We ran vdW-DF-cx on RuGa₂ in Fddd and found that its mean atomic volume is 14 Å^3/atom.
In the lab, IrSe2 (Pnma) shows a volume of 19.35 Å³/atom (diffraction). We ran r²SCAN0 on iridium diselenide in Pnma and found that its mean atomic volume is 19 Å^3/atom.
Experiment gives CaO (Fm-3m) a volume of 13.94 Å³/atom (298 K, diffraction). We ran HSE on rock-salt CaO in Fm-3m and found that its mean atomic volume is 14 Å^3/atom.
In the lab, NiS (R3m) shows a volume of 14.02 Å³/atom (diffraction). When millerite (nickel(II) sulfide) is calculated with PET-OMATPES (a learned potential that was trained on r²SCAN), at its own relaxed structure and not DFT's, the mean atomic volume is 14 Å^3/atom.
As measured, BeSO4 (I-4) has a volume of 11.59 Å³/atom (diffraction). When α-beryllium sulfate is calculated with GGA-PBE, the mean atomic volume is 12 Å^3/atom.
When BeH2 (Ibam) is measured, the volume is 8.09 Å³/atom (diffraction). When α-beryllium hydride is calculated with MS2, the mean atomic volume is 8 Å^3/atom.
Experimentally, SbAs (R-3m) has a volume of 25.35 Å³/atom (diffraction). When antimony arsenide in R3m is calculated with GGA-PBE, the mean atomic volume is 27 Å^3/atom.
In the lab, HgIn2Te4 (I-4) shows a volume of 33.81 Å³/atom (diffraction). When defect chalcopyrite HgIn₂Te₄ is calculated with vdW-DF2, the mean atomic volume is 41 Å^3/atom.